Simulation summary

rVV10 gives a 2D sheet of AgCrO3F (C2/m, #12) (number of layers: 2) a theoretical band gap of 1.36 eV.

PBEsol predicts that a (001)-oriented orthorhombic CaTiO3 surface (5.3-Å-thick slab) has a theoretical band gap of 3.05 eV. Measurements on bulk CaTiO3 (orthorhombic perovskite, Pnma) find a band gap of 3.5 eV.

HSE06 predicts that a (101)-oriented Hf2AgZn2 surface (P4/mbm, #127) (10.2-Å-thick slab) has a theoretical band gap of 0.00 eV.

TASK gives a (100)-oriented CdHg4S2Se3 surface (I-4m2, #119) (6.4-Å-thick slab) a theoretical band gap of 1.35 eV.